First-principles data

Crystal & Space group & Case & Theory & Remark & Result & experiment \\
\hline
A15 Ti$_3$Pt & - & substitutional Zn impurity at the Ti site, substituted fraction x = 1/24 & r2SCAN+SOC & - & density of states within about 0.4 eV of the Fermi level 1.089 states/eV per atom & - \\
Sc$_4$Ru$_2$PdGa & R-3m & - & HSE06 & doubtful: it includes the strain energy of another functional's geometry & formation energy -0.83 eV/atom & - \\
HfNbRh$_6$ & P4/mmm & - & TM & - & calculated band gap 0.00 eV & - \\
AgZnVO4 & - & (100) film, about 8 Å thick & LDA & - & electron affinity 5.24 eV & - \\
rock-salt ScS & - & - & r2SCAN & - & lattice constant a 5.218 Å; density 3.601 g/cm³; mean distance to the nearest neighbour 2.609 Å; mean distance from Sc to its 6 nearest neighbours 2.609 Å & a = 5.192 Å (Guinier powder X-ray diffraction), density 3.59 g/cm³ (pycnometry) \\
Ti$_3$Ir$_2$CuGaAl$_2$ & Amm2 & - & PET-MAD-S 1.6 (machine-learned potential) & - & bulk modulus 150 GPa & - \\
Cd$_2$Zn$_3$SSe$_4$ & C2 & neutral Zn antisite on the Cd site, 40 atoms per supercell & HSE06 & - & calculated widest gap near the Fermi level 2.046 eV; calculated gap between filled and empty levels 2.046 eV & - \\
Sn$_3$Ge$_2$Si$_7$ & P3m1 & substitutional C impurity at the Si site (site 7 of 7), substituted fraction x = 1/21 & HSE06 & doubtful: it includes the strain energy of another functional's geometry & substitution energy 1.28 eV & - \\
TiSe$_2$ & R-3m & freestanding sheet, layer count 2 & LDA & doubtful & work function 5.61 eV & - \\
CaAlAsO(11-20) slab & P6$_3$mc & 7.8 Å slab & r2SCAN+D3(BJ) & - & electron affinity 2.22 eV & - \\
cubic SrTiO3 & Pm-3m & Zn substituting for Ti, 1 in 8 & PBE0 & doubtful: a hybrid seldom loses a moment, so this one has probably kept a false state from its start & calculated gap between filled and empty levels 0.000 eV; net spin moment of the cell 0.000 μB; largest spin moment on one atom 0.009 μB & - \\
L10 VRh(110) slab & - & 9.5 Å slab & r2SCAN+rVV10 & - & density of states within about 0.2 eV of the Fermi level 1.056 states/eV per atom & - \\